bct tin (space group I4/mmm) by PET-OMat-S (machine-learned potential) => volume 28 Å³/atom; vs experiment: volume = 29.51 Å³/atom (diffraction)
Ge2SeTe (space group Cm) by LDA => volume 23 Å³/atom
TiSi3C4 (space group P3m1) by PBEsol => volume 11 Å³/atom
Mg4MnO5 (space group R-3m), under uniaxial strain of -1.6% in the [0001] direction by MACE-MPA-0 (machine-learned potential) => volume 10 Å³/atom
bismuth trisulfide (space group R-3m) by PBE+D3(BJ) => volume 25 Å³/atom; vs experiment: Bi2S3 (Pnma): volume = 25.35 Å³/atom (diffraction)
HfZr2O6 (space group C2) by PBE => volume 25 Å³/atom
Pb2HfTiO6 (space group Amm2) by LAK => volume 14 Å³/atom
MoWO6 (space group Amm2), (001) plane strained biaxially by -0.8% by PET-OMat-S (machine-learned potential) => volume 14 Å³/atom